First-principles data

Task: estimate the PET-OMat-S (machine-learned potential) result for L12 Cu3Au [Pm-3m].
Answer: bulk modulus K 141 GPa
Experiment gives it a bulk modulus of 152 GPa.

Task: estimate the DFT (PBEsol) result for Pt3Zn3Bi2 [Pmm2, #25].
Answer: calculated Eg 0.00 eV

Task: estimate the HSEsol result for a sheet of Sn2S3Se.
Answer: calculated min. direct gap 1.861 eV

Task: estimate the r²SCAN+rVV10 result for InAlSe3 [P63/mmc, #194] (on the lattice of InAlS3).
Answer: calculated Eg 1.13 eV

Task: estimate the PET-OMat-S (machine-learned potential) result for NbMo2CrN4 [P2/m, #10] (remark: without LO-TO splitting).
Answer: highest-frequency Γ mode without LO–TO splitting 623 cm^-1

Task: estimate the DFT (PBE) result for TiSi3O8 [R-3m, #166] (R-3m order with 38% unlike pairs).
Answer: E − E(R3m order, 50% unlike pairs) 2.329 meV/atom

Task: estimate the DFT-LDA result for an isolated sheet of WReSe4 (+2.4% biaxial strain in its plane).
Answer: mean density of states in a window of roughly ±0.2 eV centred on EF 0.388 states/eV per atom

Q: What does DFT (PBEsol) give for RbSnF3 [Pm-3m] (on the lattice of CsSnF3) (remark: without LO-TO splitting)?
A: The highest-frequency Γ mode without LO–TO splitting is 113 cm^-1.

Q: What does PBE+D3(BJ) give for ordered PtS0.5Se1.5 [Pm, #6]?
A: The V/N is 19.1 Å^3/atom.

Task: estimate the MACE-MPA-0 (machine-learned potential) result for SnGe2S3 [C2/m, #12].
Answer: ΔEf -0.26 eV atom⁻¹

Q: What does DFT (PBEsol) give for HfSnS2Se2 [P3m1, #156] (+3% biaxial strain in the (0001) plane)?
A: The calculated Eg is 0.46 eV.

Q: What does SevenNet-l3i5+D3(BJ) (machine-learned potential) give for InAs (-1% biaxial strain in the (001) plane)?
A: The strain energy is 1.171 meV/atom and the half-trace of the in-plane stress tensor (compression negative) is -0.660 GPa.

Task: estimate the DFT (PBEsol) result for Pb3ZrHf2O9 [Pmm2] (on the lattice of Pb3ZrTi2O9).
Answer: calculated Eg 2.12 eV

Q: What does DFT (PBEsol) give for TiMo5 [P2/m]?
A: The a-axis length is 2.736 Å, the length of lattice vector b is 4.413 Å, the unit-cell parameter c is 7.620 Å, the density is 9.521 g cm⁻³, the mean distance to the closest neighbouring atom is 2.685 Å and the conventional unit cell angle β is 90.39 degrees.

Q: What does PET-OMAD-S (machine-learned potential) give for Mo2Ti2CN3 [R3m, #160] (remark: without LO-TO splitting)?
A: The highest-frequency Γ mode without LO–TO splitting is 687 cm^-1.

Task: estimate the PBE+D3(BJ) result for ZnO.
Answer: V/N 12.2 Å^3/atom
Experimentally, ZnO (P63mc) has a volume of 11.90 Å³/atom (293 K, diffraction).

Q: What does DFT (PBEsol) give for CrTi3MoN5 [I4mm] (on the lattice of CrTi3ZrN5)?
A: The calculated Eg is 0.00 eV.

Q: What does PBE+D3(BJ) give for ZrSnS4 [P-3m1, #164]?
A: The c33 is 38.21 GPa and the c44 is 11.41 GPa.

Task: estimate the r2SCAN meta-GGA result for Be3MgO4 [I-42m, #121] (-1% biaxial strain in the (100) plane).
Answer: strain energy 1.463 meV/atom and half-trace of the in-plane stress tensor (compression negative) -2.990 GPa

Q: What does DFT (PBE) give for AuGaSTe [R3m]?
A: The density is 6.561 g cm⁻³, the mean distance to the closest neighbouring atom is 2.445 Å and the a-axis length is 4.256 Å.

Task: estimate the HSE06@PBE result for a sheet of ZrNCl (+2.4% biaxial strain in its plane).
Answer: calculated min. direct gap 2.916 eV

Task: estimate the DFT (PBEsol) result for ordered Zn0.25Cd0.75S [P-43m, #215].
Answer: bulk modulus K 66 GPa

Q: What does MACE-MPA-0+D3(BJ) (machine-learned potential) give for Cu2InGaO4 [P2/m, #10]?
A: The V/N is 12.6 Å^3/atom.

Task: estimate the r2SCAN meta-GGA result for Hf2Ti2AlN3 [P63/mmc, #194] (+2% biaxial strain in the (0001) plane).
Answer: mean density of states in a window of roughly ±0.4 eV centred on EF 0.292 states/eV per atom and half-trace of the in-plane stress tensor (compression negative) 7.609 GPa

Task: estimate the DFT (PBEsol) result for TiSiC2 [P63mc, #186] (on the lattice of HfSiC2) (remark: doubtful).
Answer: average high-frequency dielectric constant 13.16 and n∞ (orientational average) 3.628

Task: estimate the DFT (PBEsol) result for TaAsO [P21/c].
Answer: V/N 15.2 Å^3/atom

Task: estimate the vdW-DF-C09 result for HfPtS4 [P2/m, #10] (-1% biaxial strain in the (100) plane).
Answer: V/N 19.4 Å^3/atom

Q: What does DFT (PBE) give for Ca2Sn [Pnma] (+1.5% shear strain between [010] and [100])?
A: The strain energy is 0.602 meV/atom and the shear stress σs is 0.401 GPa.

Q: What does PET-MAD-S 1.6 (machine-learned potential) give for LiAg3H4F8 [R-3m, #166] (at 6 GPa)?
A: The V/N is 11.2 Å^3/atom.

Q: What does DFT (PBEsol) give for In2CS [R3m, #160] (-2% biaxial strain in the (0001) plane)?
A: The calculated Eg is 0.00 eV.

Task: estimate the DFT (PBEsol) result for VHfCN [P4/mmm, #123] (on the lattice of TiHfCN).
Answer: mean density of states in a window of roughly ±0.2 eV centred on EF 0.642 states/eV per atom and mean Fermi velocity ⟨vF⟩ 4.309 10⁵ m/s

Q: What does DFT (PBE) give for TiTaNbN3 [Imm2, #44]?
A: The mean density of states in a window of roughly ±0.2 eV centred on EF is 0.424 states/eV per atom.